Simulation summary

crystal  space group  case  method  remark  result  experiment
ordered Ba1.5Sr0.5In2O5  P42/mmc, no. 131  -  HSE06  -  calculated least direct gap 1.54 eV  -
DyYF6  P321, no. 150  -  HSE06  -  formation energy -4.29 eV per atom  -
FrIr2B2  I4/mmm, no. 139  -  r2SCAN+rVV10  -  density 10.02 g/cm³; energy above competing phases -31 meV/atom; states at Fermi level 0.27 per eV per atom  -
Li4Ca3Si2N6  C2/m, no. 12  -  r2SCAN+U ΔSCF, scaled to measurement  -  estimated energy of Ce³⁺'s lowest 4f-5d absorption 1.69 eV  -
Ag2MoO4  Fddd, no. 70  -  r2SCAN+rVV10  -  volume 14.8 Å³ per atom  Ag2MoO4 (Fd-3m): volume 14.45 Å³/atom (298 K, diffraction)
GaB4As5  C2  -  HSE06  -  calculated band gap 1.58 eV  -
Ga2Cr(BO3)3  C2/c  -  HSE06  -  calculated least direct gap 4.78 eV; density 4.74 g/cm³; energy above competing phases 0 meV/atom  -
TiTa11WSi3B14  Pmmn, no. 59  -  r2SCAN  -  formation energy -0.80 eV per atom  -
Li2CuF4  Fd-3m, no. 227  -  HSE06  -  calculated least direct gap 3.99 eV  -
Bi2CrV2WO14  P-1, no. 2  -  HSE06  -  calculated least direct gap 2.47 eV; calculated band gap with spin-orbit coupling 2.34 eV  -
ordered Li2Hg0.5Cd0.5SnS4  P-4, no. 81  -  r2SCAN+rVV10  -  bulk modulus 41 GPa  -
K2Ba3Hf2O5ClF5  P4/nmm, no. 129  -  r2SCAN+rVV10  or more  electron mass in the heaviest direction 50 mₑ; hole mass in the heaviest direction 50 mₑ  -
Ti3Co2Au2  I4/mmm, no. 139  without spin polarization  r2SCAN  -  formation energy -0.25 eV per atom  -
PdBi2  Pa-3, no. 205  -  r2SCAN+rVV10  -  formation energy -0.20 eV per atom  -
Sc6AsS5  C2/m, no. 12  -  r2SCAN  -  bulk modulus 103 GPa  -
K2LaCo4Ge4  I4/mmm, no. 139  -  r2SCAN+rVV10  -  largest atomic moment 1.35 μB; magnetisation 0.00 T; size of the spin polarisation at Fermi level 0.00 %; lead of parallel spins over the best other order -52 meV per magnetic atom  -
Ba8Cu4(BO4)(AsO4)6(ClO4)  Pm, no. 6  -  r2SCAN+U  -  volume 17.0 Å³ per atom  -
SrSn2Bi  R-3m, no. 166  -  r2SCAN+rVV10  -  formation energy -0.47 eV per atom  -
Ir8Ge7B(012) surface  Pm, no. 6  slab: large  r2SCAN  -  adsorption energy of H2O by r2SCAN -0.32 eV; adsorption energy of NH3 by r2SCAN -1.07 eV; adsorption energy of H2O less that of NH3 by r2SCAN 0.76 eV  -
olivine-type CaYGaO4  Pnma, no. 62  -  HSE06  -  formation energy -2.95 eV per atom  -
V2Sb  I4/mmm, no. 139  without spin polarization  r2SCAN  -  volume 17.3 Å³ per atom  -
MgCdZnAs2  P21/m, no. 11  -  r2SCAN  -  density 5.64 g/cm³; cohesive energy 2.37 eV/atom  -
Al2TeS4  P4/mcc, no. 124  -  r2SCAN  the magnetic order is undecided  magnetic moment 0.10 μB per atom  -
HfZr2N3  I4/mmm  -  PBEsol  -  shear modulus 164 GPa; Young's modulus 410 GPa  -
TlSrHfSbO6  F-43m, no. 216  -  r2SCAN, averaged at 300 K, over all directions  -  mean hole mass 1.02 mₑ  -
BaCaZn  P-3m1, no. 164  -  r2SCAN  -  volume 41.1 Å³ per atom  -
SrTi3Sb4  Fmmm, no. 69  -  r2SCAN  -  mean energy of a set of vacancies 1.55 eV  -
Zn3InAl5Se12  C2, no. 5  -  r2SCAN+rVV10  -  shear modulus 26 GPa; Young's modulus 66 GPa  -
N-Nb2O5  -  -  DD-RSH-CAM with spin-orbit coupling  -  calculated excess of the least direct gap over the band gap by DD-RSH-CAM 0.49 eV  -
Cr3Ti2WO16  P21/m  -  HSE06  -  calculated band gap with spin-orbit coupling 2.88 eV  -
SnTa3O6  P63, no. 173  -  r2SCAN  -  bulk modulus 90 GPa  -
Th2(CN2)N2(10-11) surface  P-3m1, no. 164  -  r2SCAN  on (10−11), C next to Th, H to N  energy of CH4's fragments side by side in r2SCAN 0.47 eV  -